Simulation summary

1. trigonal AgSnGaF6 (#149), at 20 GPa: r2SCAN meta-GGA volume per atom 11.9 Å3/atom
2. orthorhombic AuC2N3 (#63): r2SCAN+D3(BJ) volume per atom 13.7 Å3/atom
3. tetragonal PdNiSn4 (#123): DFT (PBEsol) volume per atom 21.1 Å3/atom
4. orthorhombic SiC (#58): DFT (PBEsol) volume per atom 10.8 Å3/atom [measured: SiC (24-layer polytype, R3m): volume = 10.37 Å³/atom (diffraction)]
5. MoAs2 (C2/m), +0.8% biaxial strain in the (001) plane: r2SCAN meta-GGA volume per atom 17.1 Å3/atom [measured: unstrained MoAs2 (C2): volume = 16.77 Å³/atom (diffraction)]
6. rhombohedral RbK2ScCl6 (#148), +0.5% uniaxial strain along [11-20]: r2SCAN+D3(BJ) volume per atom 31.3 Å3/atom
7. β-SrCN2: DFT (PBEsol) volume per atom 16.9 Å3/atom [measured: volume = 17.12 Å³/atom (293 K, diffraction)]
8. monoclinic B2BrI5 (#6), at 2 GPa: rVV10 volume per atom 31.8 Å3/atom
9. Tl5P3S3 (Pmm2): MS1 volume per atom 29.0 Å3/atom
10. rhombohedral Pd2Si (#166): rSCAN volume per atom 14.9 Å3/atom [measured: Pd2Si (P-62m): volume = 13.94 Å³/atom (diffraction)]
11. tetragonal K2MgGeSe4 (#121), +3.6% biaxial strain in the (110) plane: r2SCAN meta-GGA volume per atom 28.5 Å3/atom
12. orthorhombic Ca2GeO4 (#40): SevenNet-l3i5 (machine-learned potential) volume per atom 13.9 Å3/atom [measured: Ca2GeO4 (Pnma): volume = 14.46 Å³/atom (295 K, diffraction)]
13. FeB-type TiSi (#62): MACE-MPA-0 (machine-learned potential) volume per atom 14.7 Å3/atom
14. rhombohedral In4AlAsSb4 (#160): r2SCAN meta-GGA volume per atom 32.7 Å3/atom
15. orthorhombic GaAl2N3 (#44), +1% biaxial strain in the (001) plane: PET-MAD-S 1.6+D3(BJ) (machine-learned potential) volume per atom 10.8 Å3/atom
16. trigonal SrBaPCl (#156): MS2 volume per atom 36.4 Å3/atom